Computed values

NbHf₂TiO₈ in Pmmm, no. 47, +1.2% (100) biaxial strain by DFT (PBEsol) -> unit cell dimension a 3.084 Å, cell parameter along the b axis 6.793 Å, lattice constant c 6.824 Å, mass per unit volume 7.268 g/cm³, avg. NN distance rNN 2.036 Å, minimum first-shell distance around Hf 2.038 Å
Ni₂Pd₃Co₃ in Pmm2, no. 25 by DFT (PBEsol) -> unit cell dimension a 2.608 Å, cell parameter along the b axis 3.560 Å, lattice constant c 10.43 Å, mass per unit volume 10.52 g/cm³, avg. NN distance rNN 2.518 Å
NbW2MoS8 in Pmm2, +2% biaxial strain in the (010) plane by PBE+D3(BJ) -> unit cell dimension a 3.255 Å, cell parameter along the b axis 11.90 Å, lattice constant c 5.644 Å, mass per unit volume 6.174 g/cm³, avg. NN distance rNN 2.422 Å, minimum first-shell distance around S 2.412 Å
Ba2SrTi3O9 in Cmmm, -0.8% uniaxial strain along [100] by r2SCAN meta-GGA -> unit cell dimension a 5.573 Å, cell parameter along the b axis 16.86 Å, lattice constant c 3.978 Å, mass per unit volume 5.774 g/cm³, avg. NN distance rNN 2.137 Å, minimum first-shell distance around O 1.965 Å
ordered MoS₀.₇₅SeTe₀.₂₅ in Cm, no. 8 by r2SCAN+D3(BJ) -> unit cell dimension a 26.54 Å, cell parameter along the b axis 3.279 Å, lattice constant c 5.672 Å, mass per unit volume 6.361 g/cm³, avg. NN distance rNN 2.471 Å, interaxial angle β in the conventional cell 102.3 degrees
TaNbW2S4Se4 in P-6m2, +0.8% biaxial strain in the (0001) plane by PBE+D3(BJ) -> unit cell dimension a 3.317 Å, lattice constant c 24.60 Å, mass per unit volume 7.692 g/cm³, avg. NN distance rNN 2.506 Å, minimum first-shell distance around Se 2.540 Å, first-shell Se bond distance (max.) 2.542 Å
Mo₂W in P3̄m1, no. 164, -1.5% [0001] uniaxial strain by DFT (PBEsol) -> unit cell dimension a 4.460 Å, lattice constant c 2.677 Å, mass per unit volume 13.53 g/cm³, avg. NN distance rNN 2.677 Å, minimum first-shell distance around W 2.677 Å, first-shell W bond distance (max.) 2.727 Å
ordered Sc₀.₂₅Ga₀.₂₅Al₀.₅N in Cm, no. 8 by DFT (PBE) -> unit cell dimension a 11.86 Å, cell parameter along the b axis 3.244 Å, lattice constant c 5.619 Å, mass per unit volume 3.919 g/cm³, avg. NN distance rNN 1.934 Å, interaxial angle β in the conventional cell 118.3 degrees
HfZrWMo3 in R3m, -3% biaxial strain in the (0001) plane by DFT (PBEsol) -> unit cell dimension a 5.148 Å, lattice constant c 13.49 Å, mass per unit volume 11.92 g/cm³, avg. NN distance rNN 2.745 Å, minimum first-shell distance around Hf 3.026 Å, first-shell Hf bond distance (max.) 3.365 Å
Co₂GeS₂Se in P2₁, no. 4, +2.4% (010) biaxial strain by DFT (PBEsol) -> unit cell dimension a 5.654 Å, cell parameter along the b axis 5.473 Å, lattice constant c 5.663 Å, mass per unit volume 6.325 g/cm³, avg. NN distance rNN 2.272 Å, minimum first-shell distance around Se 2.362 Å
Mo₂SbS₂ in P2₁/m, no. 11, -3% (001) biaxial strain by DFT (PBEsol) -> unit cell dimension a 6.306 Å, cell parameter along the b axis 3.060 Å, lattice constant c 9.608 Å, mass per unit volume 7.032 g/cm³, avg. NN distance rNN 2.424 Å, minimum first-shell distance around S 2.326 Å; vs measured: Mo2SbS2 (P21/m): a = 6.509, b = 3.182, c = 9.355 Å (powder X-ray diffraction, on the paper's own axes)
Li3FeAs2O8 in C2/c by PBE+U -> unit cell dimension a 9.684 Å, cell parameter along the b axis 4.840 Å, lattice constant c 13.58 Å, interaxial angle β in the conventional cell 102.8 degrees